Computed values

PET-MAD-S 1.6 (machine-learned potential) run on rhombohedral AgH2Li (#166) finished: volume = 9.5 Å³ per atom
PET-MAD-S 1.6 (machine-learned potential) run on rhombohedral Pb4S5Se2Sn3 (#160) finished: volume = 26.7 Å³ per atom
PET-OMAD-S+D3(BJ) (machine-learned potential) run on cuprite-type disilver oxide, biaxial ε∥ = -1.6%, (001) plane finished: volume = 16.9 Å³ per atom [expt.: unstrained Ag2O (Pn-3m): volume = 17.50 Å³/atom (diffraction)]
SevenNet-0 (machine-learned potential) run on tetragonal HfMg2O6Zr (#123) finished: volume = 13.8 Å³ per atom
LDA run on orthorhombic Cd3SeTe2 (#21) finished: volume = 27.2 Å³ per atom
PET-OMat-S (machine-learned potential) run on orthorhombic HfO5W (#25) finished: volume = 13.5 Å³ per atom
SevenNet-0 (machine-learned potential) run on Pb2HfZrO6 (P4/mmm) finished: volume = 14.6 Å³ per atom
r2SCAN run on cubic AuHg2Sc (#225) finished: volume = 19.9 Å³ per atom